Computed values

| Formula | Symmetry | Case | Functional | Remark | Result | experiment |
|---|---|---|---|---|---|---|
| ordered In0.125Al0.875As0.875Sb0.125 | Cm, no. 8 | - | DFT-HSE06 | - | computed largest energy gap near the Fermi level 1.800 eV; computed ε(lowest unoccupied) − ε(highest occupied) 1.800 eV | - |
| chalcopyrite ZnSiP2 | I-42d, no. 122 | Pt_Si, 1 in 10 | DFT-HSE06 | - | computed largest energy gap near the Fermi level 0.875 eV; computed ε(lowest unoccupied) − ε(highest occupied) 0.534 eV | undoped ZnSiP2 (chalcopyrite, I-42d): band gap 2.07 eV (298 K, pseudodirect, possibly indirect) |
| ordered CdS0.6Se0.4 | Immm, no. 71 | neutral V_Se, 30-atom cell | DFT-HSE06 | - | computed largest energy gap near the Fermi level 0.738 eV; computed ε(lowest unoccupied) − ε(highest occupied) 0.000 eV | - |
| CaSO4 | I4_1/a, no. 88 | - | r2SCAN+D3(BJ) | - | computed largest energy gap near the Fermi level 6.891 eV; computed ε(lowest unoccupied) − ε(highest occupied) 6.891 eV | - |
| rhombohedral As2Te3 | - | Al_Te (3-fold site), 1 in 21 | rVV10 | - | computed largest energy gap near the Fermi level 0.260 eV; computed ε(lowest unoccupied) − ε(highest occupied) 0.000 eV | undoped As2Te3 (C2/m): band gap 1.0 eV (298 K) |
| ordered Ga0.625Al0.375As | R3m, no. 160 | Be_Al (site 2 of 3), 1 in 9 | PBEsol+D3 | - | computed largest energy gap near the Fermi level 0.661 eV; computed ε(lowest unoccupied) − ε(highest occupied) 0.000 eV | - |
| Mn2NiO8 | - | two-dimensional structure | HSE12 | - | computed largest energy gap near the Fermi level 3.487 eV; computed ε(lowest unoccupied) − ε(highest occupied) 3.487 eV; maximum local spin moment 1.755 μ_B | - |
| Li18Th9As16Se2 | C2/m | middle pair | DFT-HSE06 | - | computed largest energy gap near the Fermi level 1.383 eV; computed ε(lowest unoccupied) − ε(highest occupied) 0.000 eV | - |
| Sr2SnO4 | Pbam, no. 55 | neutral Sr_i, 28-atom cell | HISS | - | computed largest energy gap near the Fermi level 1.443 eV; computed ε(lowest unoccupied) − ε(highest occupied) 1.334 eV | undoped Sr2SnO4 (Cmce): optical gap 4.6 eV (roughly, at an unstated temperature, by optical absorption) |
| ordered GaTe0.5Se0.375S0.125 | P1, no. 1 | - | r2SCAN+D3(BJ) | - | computed largest energy gap near the Fermi level 0.442 eV; computed ε(lowest unoccupied) − ε(highest occupied) 0.442 eV | - |
| CuBS2 | I-42d | Bi substituting for Cu, 1 in 8 | DFT (LDA) | - | computed largest energy gap near the Fermi level 0.685 eV; computed ε(lowest unoccupied) − ε(highest occupied) 0.000 eV | CuBS2 (I-42d): optical gap 3.61 eV (at an unstated temperature, by diffuse reflectance, on a powder) |
| Ge3AsP2 | C2/m, no. 12 | - | rVV10 | - | computed largest energy gap near the Fermi level 0.372 eV; computed ε(lowest unoccupied) − ε(highest occupied) 0.372 eV | - |
| PbBi3Fe3TiO12 | P1 | - | DFT-r2SCAN | not the ground state | computed largest energy gap near the Fermi level 1.244 eV; computed ε(lowest unoccupied) − ε(highest occupied) 1.244 eV | - |
| Cs2NaMnH6 | P-3m1 | - | HISS | doubtful | computed largest energy gap near the Fermi level 3.549 eV | - |
| In2Al6P5As3 | P3m1 | - | GW (G0W0@r2SCAN) | - | computed largest energy gap near the Fermi level 1.401 eV; computed ε(lowest unoccupied) − ε(highest occupied) 1.401 eV | - |
| V2OF4 | P-1, no. 2 | neutral Vac_O, 28-atom cell | DFT-r2SCAN | - | computed largest energy gap near the Fermi level 0.478 eV; computed ε(lowest unoccupied) − ε(highest occupied) 0.478 eV | - |